Simulation summary

When TiNi9Sb2 in #123 is calculated with DFT (r2SCAN), the volume is 12 Å³/atom.
We ran DFT (r2SCAN) on MgCd3(CO3)4 in #148 and found that its volume is 11 Å³/atom.
When Mg3[BPO4(OH)3]2·6H2O in #2 is calculated with r2SCAN+rVV10, the volume is 8 Å³/atom. When it is measured, the volume is 8.28 Å³/atom (diffraction).
We ran r2SCAN+rVV10 on RbAgHfTeSeS in #11 and found that its volume is 27 Å³/atom.